DFT results

When Na4TeI2 [I4/mmm, no. 139] is calculated with r2SCAN+rVV10, the volume is 33.2 Å³/atom.
When La4SbO4Cl [Cmmm, no. 65] is calculated with r²SCAN, the volume is 21.9 Å³/atom.
We ran r²SCAN on Hf4Ni4Ga2SbAs [I-4, no. 82] and found that its volume is 17.1 Å³/atom.
When Mg3AsP [R-3, no. 148] is calculated with HSE06+D3, the volume is 20.3 Å³/atom.
When B2CS [I-42d, no. 122] is calculated with r²SCAN, the volume is 8.8 Å³/atom.
We ran GGA-PBEsol on K2LiAsO4 [P2_1/c, no. 14] and found that its volume is 15.7 Å³/atom.
When Zr4Ni4GaGe2P [I-42m, no. 121] is calculated with r²SCAN, the volume is 16.5 Å³/atom.
We ran HSE06 on Sc5Pt2Au3PbSn2Bi2 [Imm2, no. 44] and found that its volume is 22.7 Å³/atom.
When zirconium rhodium hydride (Zr4RhH12) [Im-3m, no. 229] is calculated with r²SCAN, the volume is 8.3 Å³/atom.
We ran r²SCAN on magnesium osmium boride (MgOsB2) [Pnma, no. 62] and found that its volume is 11.0 Å³/atom.
When TlInO2 [Ima2] is calculated with r²SCAN, the volume is 18.6 Å³/atom.
We ran r2SCAN+rVV10 on ZnAlAsSe [Pmm2, no. 25] and found that its volume is 22.6 Å³/atom.
When GeO2 [P-31m, no. 162] is calculated with r²SCAN, the volume is 9.1 Å³/atom. In experiments on GeO2 (P42/mnm), the volume is 9.26 Å³/atom (diffraction).
We ran r2SCAN+rVV10 on mercury zinc telluride (HgZnTe2) [I-42d, no. 122] and found that its volume is 31.1 Å³/atom.
When CaScAg2 intermetallic [P4/mmm, no. 123] is calculated with GGA-PBEsol, the volume is 21.6 Å³/atom.
When Cd3Sb2O8 [C2/m, no. 12] is calculated with r²SCAN, the volume is 13.7 Å³/atom.
When titanium silver carbide (Ti2Ag5C) [P-3m1, no. 164] is calculated with r²SCAN, the volume is 15.9 Å³/atom.
When MgMoO4 [F-43m] is calculated with r²SCAN, the volume is 25.9 Å³/atom. Experimentally, MgMoO4 (C2/m) has a volume of 13.23 Å³/atom (293 K, diffraction).
We ran r2SCAN+rVV10 on W2TeSe3 [P3m1, no. 156] and found that its volume is 21.8 Å³/atom.
When K4TaNb3(BO3)8 [R-3, no. 148] (spin polarization neglected) is calculated with r²SCAN, the volume is 12.5 Å³/atom.
We ran SCAN on Li5Al10Nb3V2N20 [P21] and found that its volume is 11.0 Å³/atom.
We ran r2SCAN+rVV10 on tin iodide (SnI3) [R-3c, no. 167] and found that its volume is 39.9 Å³/atom.
When titanium beryllium germanide (TiBeGe) [P6_3/mmc, no. 194] is calculated with GGA-PBEsol, the volume is 13.0 Å³/atom.
We ran r²SCAN on calcium titanium niobium oxide (Ca2TiNbO6) [R3, no. 146] and found that its volume is 12.7 Å³/atom.